Computed values

When Ba6Ni2SiO7 in P1 (near configuration) is calculated with r²SCAN0, the theoretical maximum bandgap in the neighbourhood of the Fermi energy is 2.450 eV, the theoretical energy separation between the highest filled and lowest empty states is 2.450 eV, the net magnetic moment of the simulation cell (spin only) is 6 μB and the largest single-site spin moment (m_max) is 1.638 μB.
When a vanadium-on-Nb substitution in NbOI3 in C2 (on 1 of 6 sublattice sites) is calculated with SCAN+rVV10, the theoretical maximum bandgap in the neighbourhood of the Fermi energy is 0.602 eV and the theoretical energy separation between the highest filled and lowest empty states is 0.602 eV.
When AlB2N3 in P-4m2 is calculated with r2SCAN meta-GGA, the theoretical maximum bandgap in the neighbourhood of the Fermi energy is 2.876 eV and the theoretical energy separation between the highest filled and lowest empty states is 2.876 eV.
We ran HSE06 hybrid DFT on the point defect Au_Mg in BaMgF4 in Cmcm (on 1 of 4 sublattice sites) and found that its theoretical maximum bandgap in the neighbourhood of the Fermi energy is 3.135 eV, its theoretical energy separation between the highest filled and lowest empty states is 3.135 eV, its net magnetic moment of the simulation cell (spin only) is 1 μB and its largest single-site spin moment (m_max) is 0.655 μB. As measured, undoped BaMgF4 (Cmc21) has an optical gap of 9.5 eV (absorption onset from transmission and excitation spectra).
We ran r²SCAN+rVV10 on the point defect P_O in cristobalite-type GeO2 in P41212 (on 1 of 16 sublattice sites) and found that its theoretical maximum bandgap in the neighbourhood of the Fermi energy is 1.797 eV and its theoretical energy separation between the highest filled and lowest empty states is 1.797 eV. Measurements on undoped GeO2 (amorphous) find an optical gap of 5.6 eV (absorption edge, fused glass).
When In5GaSe4S2 in P3m1 is calculated with HSE06+D3(BJ), the theoretical maximum bandgap in the neighbourhood of the Fermi energy is 1.310 eV and the theoretical energy separation between the highest filled and lowest empty states is 1.310 eV.
When tetragonal perovskite SnTiO3 is calculated with DD-r²SCANH, the theoretical maximum bandgap in the neighbourhood of the Fermi energy is 2.574 eV and the theoretical energy separation between the highest filled and lowest empty states is 2.574 eV. Measurements on SnTiO3 (R-3) find a band gap of 1.82 eV (powder, diffuse reflectance).
When As substituting for P in Mg2PN3 in Cmc21 (25% As) is calculated with DFT (PBEsol), the theoretical maximum bandgap in the neighbourhood of the Fermi energy is 3.254 eV and the theoretical energy separation between the highest filled and lowest empty states is 3.254 eV. As measured, undoped Mg2PN3 (Cmc21) has a band gap of 5.0 eV (powder, diffuse reflectance).
When the neutral point defect V_F (site 6 of 6) in a sheet of MnTa2F12 (calculated in a cell of 30 atoms) is calculated with optB88-vdW (remark: doubtful), the theoretical maximum bandgap in the neighbourhood of the Fermi energy is 1.736 eV.
We ran HSE06 hybrid DFT on the point defect In_Ga in GaAl3As3Sb in Amm2 (x_In = 12.5%) and found that its theoretical maximum bandgap in the neighbourhood of the Fermi energy is 0.927 eV and its theoretical energy separation between the highest filled and lowest empty states is 0.927 eV.
We ran DD-RSH-CAM on LiSr4B3N6 in Im-3m and found that its theoretical maximum bandgap in the neighbourhood of the Fermi energy is 4.175 eV and its theoretical energy separation between the highest filled and lowest empty states is 4.175 eV.
When Ge substituting for Sn in SrSnO3 in Imma (1 in 6) is calculated with DD-RSH-CAM, the theoretical maximum bandgap in the neighbourhood of the Fermi energy is 4.743 eV and the theoretical energy separation between the highest filled and lowest empty states is 4.743 eV. In experiments on undoped SrSnO3 (perovskite, Pnma), the optical gap is 4.06 eV.
When the point defect Sb_Al in 2H-AgAlO2 (on 1 of 8 sublattice sites) is calculated with HSE06 hybrid DFT, the theoretical maximum bandgap in the neighbourhood of the Fermi energy is 1.381 eV and the theoretical energy separation between the highest filled and lowest empty states is 0.000 eV. When undoped AgAlO2 (β, cristobalite type) is measured, the band gap is 2.95 eV.
When ZrTiPt2Si2 in P-4m2 is calculated with MGGAC, the theoretical maximum bandgap in the neighbourhood of the Fermi energy is 1.237 eV and the theoretical energy separation between the highest filled and lowest empty states is 1.237 eV.
We ran M05 on TiBrI2 in Amm2 and found that its theoretical maximum bandgap in the neighbourhood of the Fermi energy is 2.192 eV and its theoretical energy separation between the highest filled and lowest empty states is 2.192 eV.
We ran r2SCAN meta-GGA on the neutral point defect V_In (site 3 of 6) in a sheet of In6Ga2TeSe7 (calculated in a cell of 32 atoms) and found that its theoretical maximum bandgap in the neighbourhood of the Fermi energy is 0.877 eV and its theoretical energy separation between the highest filled and lowest empty states is 0.000 eV.
We ran DD-r²SCANH on LaH2I in P-3m1 and found that its theoretical maximum bandgap in the neighbourhood of the Fermi energy is 3.662 eV and its theoretical energy separation between the highest filled and lowest empty states is 3.662 eV.
We ran DFT-LDA on InAlN2 in R3m and found that its theoretical maximum bandgap in the neighbourhood of the Fermi energy is 0.583 eV and its theoretical energy separation between the highest filled and lowest empty states is 0.583 eV. In the lab, Al0.5In0.5N (alloy, wurtzite, P63mc) shows an optical gap of 2.56 eV (film, sputtered on sapphire, degenerate n-type 10^20-10^21 cm-3, Burstein-Moss shifted).
We ran r²SCAN+D3(BJ) on the neutral point defect V_Sc (6-fold site) in Sc2ZnO4 in R3m (calculated in a cell of 28 atoms) and found that its theoretical maximum bandgap in the neighbourhood of the Fermi energy is 3.389 eV and its theoretical energy separation between the highest filled and lowest empty states is 0.000 eV.
We ran HSE06 hybrid DFT on the point defect Re_Zn in Ag2ZnSiO4 in Pc (on 1 of 4 sublattice sites) and found that its theoretical maximum bandgap in the neighbourhood of the Fermi energy is 1.450 eV.
We ran HSE06 hybrid DFT on Ga3Al2As3Sb2 in Imm2 and found that its theoretical maximum bandgap in the neighbourhood of the Fermi energy is 1.054 eV and its theoretical energy separation between the highest filled and lowest empty states is 1.054 eV.
When the neutral point defect Lu_Sc in a sheet of LuScS2Br2 (calculated in a cell of 36 atoms) is calculated with HSE06 hybrid DFT, the theoretical maximum bandgap in the neighbourhood of the Fermi energy is 3.459 eV and the theoretical energy separation between the highest filled and lowest empty states is 3.459 eV.
We ran r²SCAN+D4 on Zn3STe2 in P63mc and found that its theoretical maximum bandgap in the neighbourhood of the Fermi energy is 0.810 eV and its theoretical energy separation between the highest filled and lowest empty states is 0.810 eV.
We ran sX-LDA on the point defect Ge_Ni in BaNiO3 in P63mc (on 1 of 6 sublattice sites) and found that its theoretical maximum bandgap in the neighbourhood of the Fermi energy is 3.199 eV and its theoretical energy separation between the highest filled and lowest empty states is 3.199 eV.
We ran HSE06 hybrid DFT on Cd substituting for Zn in Cu2ZnSiSe4 in Pmn21 (25% Cd) and found that its theoretical maximum bandgap in the neighbourhood of the Fermi energy is 1.653 eV and its theoretical energy separation between the highest filled and lowest empty states is 1.653 eV. In experiments on undoped Cu2ZnSiSe4 (wurtz-stannite, Pmn21), the band gap is 2.2 eV (300 K, indirect).
We ran HSE06+D3(BJ) on Sn4S3Se4Te in Pm and found that its theoretical maximum bandgap in the neighbourhood of the Fermi energy is 0.268 eV and its theoretical energy separation between the highest filled and lowest empty states is 0.268 eV.
We ran r²SCAN+D3(BJ) on the point defect Cl_Te in LiLuSTe in P3m1 (on 1 of 9 sublattice sites) (remark: doubtful: the moment doesn't fit the electron count, so bands are partly filled on this k-mesh) and found that its theoretical maximum bandgap in the neighbourhood of the Fermi energy is 2.123 eV and its theoretical energy separation between the highest filled and lowest empty states is 0.000 eV.
When MgZn3SeTe3 in R3m is calculated with HSE06 hybrid DFT, the theoretical maximum bandgap in the neighbourhood of the Fermi energy is 2.297 eV and the theoretical energy separation between the highest filled and lowest empty states is 2.297 eV.
We ran TASK on AuGaTe2 in P1 and found that its theoretical maximum bandgap in the neighbourhood of the Fermi energy is 0.835 eV and its theoretical energy separation between the highest filled and lowest empty states is 0.835 eV.
We ran HSE06 hybrid DFT on Hg substituting for Al in LiAlSi2O6 in C222 (1 in 4) and found that its theoretical maximum bandgap in the neighbourhood of the Fermi energy is 4.245 eV, its theoretical energy separation between the highest filled and lowest empty states is 1.176 eV, its net magnetic moment of the simulation cell (spin only) is 1 μB and its largest single-site spin moment (m_max) is 0.216 μB.
We ran TASK on the neutral point defect V_Sc (site 1 of 4) in Sc4In2AlN7 in Cm (calculated in a cell of 42 atoms) (remark: doubtful: the moment doesn't fit the electron count, so bands are partly filled on this k-mesh) and found that its theoretical maximum bandgap in the neighbourhood of the Fermi energy is 2.232 eV and its theoretical energy separation between the highest filled and lowest empty states is 0.000 eV.
We ran HISS on the point defect Lu_Ba in frankdicksonite (BaF2) (on 1 of 8 sublattice sites) and found that its theoretical maximum bandgap in the neighbourhood of the Fermi energy is 7.932 eV, its theoretical energy separation between the highest filled and lowest empty states is 1.083 eV, its net magnetic moment of the simulation cell (spin only) is 1 μB and its largest single-site spin moment (m_max) is 0.021 μB. When undoped BaF2 (Fm-3m) is measured, the band gap is 10.5 eV.